Calculated properties

With HSE06, we obtain for ordered MoS1.25Se0.75 in Pm a calculated largest Eg near the Fermi energy of 1.181 eV and a calculated E_LUMO − E_HOMO of 1.181 eV.
Calculations on NbZrCN in P3m1 with RPBE yield a density of states within about 0.4 eV of the Fermi energy of 0.233 states/eV per atom.
Calculations on a neutral Se vacancy in Zn2SSe in P3m1 (under -3% of biaxial strain in the (0001) plane, 36-atom cell, from the pure elements) with r²SCAN (remark: doubtful: it includes the strain energy of another functional's geometry) yield a defect formation energy of 3.2 eV.
With GGA-PBEsol, we obtain for lanthanum incorporated on the hafnium sublattice in HfTi2VO8 in P2 (1/4 substitution) a cell length a of 4.664 Å, a b of 5.536 Å, a length of lattice vector c of 4.984 Å, a mean distance between the dopant and its 6 nearest neighbours of 2.359 Å and a change in cell volume per atom of 2.135 %.
With GGA-PBEsol, we obtain for the (100) surface of Zr2Ga in I4/mcm (13.2 Å film) a density of states within about 0.2 eV of the Fermi energy of 0.964 states/eV per atom.
With PBE0@PBE, we obtain for Pb2SnS2Se(010) in Cm (6.4 Å thick layer) a VBM depth below vacuum of 5.1 eV.
With GGA-PBEsol, we obtain for the (101) surface of RuCuAl4 in P4/mmm (6.7 Å film) (remark: doubtful) a density of states within about 0.2 eV of the Fermi energy of 0.540 states/eV per atom.
Calculations on HfO2(100) in Pca2_1 (5.2 Å thick layer) with LDA (remark: doubtful: the cells may differ in a second way, such as a distortion that only some of them made, so their differences needn't come from the stated change) yield a calculated lowest direct bandgap of 3.916 eV. Measurements on bulk HfO2 (monoclinic, P21/c) find a smallest direct gap of 5.61 eV (powder, 300 K, diffuse reflectance).
With GGA-PBE, we obtain for Nb2WMo2(101) in I4/mmm (9.4 Å thick layer) a density of states within about 0.2 eV of the Fermi energy of 1.009 states/eV per atom.
Calculations on ordered Cs0.5K0.5(101) in P4/mmm (11.7 Å thick layer) with GGA-PBEsol yield a γ_surf of 0.1 J/m2.
With LDA, we obtain for a two-dimensional crystal of ordered PtS0.5Te0.5 in R3m (1 ML) a cleavage energy of 0.7 J/m2.
Calculations on CaMgNi4O8 in I-4 with r²SCAN yield a volume of 11 Å³ per atom.
With HSE06, we obtain for a two-dimensional crystal of Ge3H (outermost H replaced by Cl) an electron affinity of 5.4 eV.
With PET-MAD-S 1.6 (machine-learned potential), we obtain for a neutral Ga vacancy (4-fold site) in Ga2Al2N3P in P3m1 (32-atom cell, from the pure elements) a defect formation energy of 6.1 eV.
Calculations on the (010) surface of TiGeO4 in Cmmm (9.6 Å film) with LDA yield an electron affinity of 7.2 eV.
Calculations on the (110) surface of rock-salt YN in Fm-3m (6.9 Å film) with GGA-PBE yield an electron affinity of 1.9 eV.
With PBE0@PBE, we obtain for a two-dimensional crystal of Sb2SeTe2 in R3m (layer count 2) a calculated band-gap energy of 1.1 eV. In the lab, bulk Sb2SeTe2 (alloy, R-3m) shows a band gap of 0.42 eV (98 K, FTIR).
Calculations on a neutral selenium vacancy (site 2 of 3) in As2Se3 in C2/m (As-rich limit, 30-atom supercell) with r2SCAN+D3(BJ) yield a defect formation energy of 0.9 eV.
Calculations on Co(110) in Fm-3m (6.1 Å thick layer) with SevenNet-0 (machine-learned potential) yield a γ_surf of 2.3 J/m2. Experiment gives Co (Fm-3m) a mean surface energy of 1.95 J/m² (solid at melting point).
Calculations on InGaAl10As12 in Amm2 with RPBE+D3 (remark: doubtful: it includes the strain energy of another functional's geometry) yield a mixing energy relative to GaAl5As6 and InAl5As6 in the Pmm2 structure of 0.580 meV per atom.
With MACE-MPA-0 (machine-learned potential), we obtain for ruthenium incorporated on the iron sublattice in FeNi2 in I4/mmm (1/9 substitution) a substitution energy E_sub of 0.5 eV.
Calculations on a neutral aluminum vacancy (site 3 of 3) in ScGa4Al3N8 in Pm (vs. pure elements, 32 atoms/cell) with MACE-MPA-0 (machine-learned potential) yield a defect formation energy of 8.2 eV.
With GGA-PBEsol, we obtain for ordered In0.75Ga0.25P in Amm2 ((001) biaxial strain, ε∥ = +2.25%) a cell length a of 4.170 Å, a b of 8.345 Å and a length of lattice vector c of 11.26 Å.
With GGA-PBEsol, we obtain for Ta2NbC3 in P-62m a density of states within about 0.2 eV of the Fermi energy of 0.601 states/eV per atom.